compound, space group, case, functional, remark, result, expt.
PbSiCSn, P3m1, -, PET-OMat-S (machine-learned potential), -, volume per atom 22.5 A^3/atom, -
GeSi2N4, "I-42d, No. 122", -, GGA-PBE, doubtful, E_f -0.59 eV atom⁻¹, -
Ba2CaSn3O9, "P4/mmm, No. 123", -, MACE-MPA-0 (machine-learned potential), -, E_f -2.30 eV atom⁻¹, -
DyBi2O4Cl, "P4/mmm, No. 123", -, rSCAN, doubtful: it includes the strain energy of another functional's geometry, E_f -2.24 eV atom⁻¹, -
Li8SrCaB4O12, "P2/m, No. 10", -, GGA-PBE, -, "calculated direct gap E_g,dir 4.588 eV", -
boron nitride, "P6_3/mmc, No. 194", -, MACE-MPA-0 (machine-learned potential), doubtful: it includes the strain energy of another functional's geometry, E_f -1.34 eV atom⁻¹, "formation enthalpy = -254.4 kJ/mol, or -1.318 eV/atom (hexagonal, 298 K)"
α-trisilicon tetranitride, "P31c, No. 159", +2.4% biaxial strain in the (0001) plane, GGA-PBE, -, out-of-plane strain normal to (0001) -1.215 %, -
SnGeO3, C2/m, -, vdW-DF-cx, -, harmonic average of the effective mass of holes over crystal directions 0.477 mₑ, -
ordered Cd0.5Hg0.5Te, "P3m1, No. 156", -, GGA-PBEsol, -, volume per atom 34.5 A^3/atom, -
Sc2NbVGa4Sb4, "C222, No. 21", -, rSCAN, -, average DOS within approximately ±0.4 eV of the Fermi level 0.469 states/eV per atom, -
HfMoS4, "Pm, No. 6", -1% biaxial strain in the (001) plane, PBE+D3(BJ), -, volume per atom 18.5 A^3/atom, -
CdSnO2, "P4mm, No. 99", at 4.5 GPa, HSE06@PBE, -, "calculated direct gap E_g,dir 1.705 eV", -
TlSe-type In0.5Ga0.5Se, -, +0.75% biaxial strain in the (110) plane, PET-OMat-S (machine-learned potential), -, energy difference ΔE with respect to the unstrained lattice 0.572 meV atom⁻¹; direction-averaged in-plane stress σ_ip (positive for tension) 0.437 GPa, -
BST 50/50, "P4/mmm, No. 123", on the lattice of BaSrHf2O6, mBJ, -, "calculated direct gap E_g,dir 2.550 eV", "BaSrTi2O6 (alloy, Pm-3m): smallest direct gap = 3.96 eV (film, optical transmittance)"
D022 VPd3, "I4/mmm, No. 139", +2.4% biaxial strain in the (001) plane, PET-OMat-S (machine-learned potential), -, energy difference ΔE with respect to the unstrained lattice 10.17 meV atom⁻¹; direction-averaged in-plane stress σ_ip (positive for tension) 4.326 GPa, -
In6P3As2Sb, P1, -, MACE-MPA-0+D3(BJ) (machine-learned potential), -, lowest ω_opt(Γ) (< 0 if imaginary) 38.70 cm⁻¹, -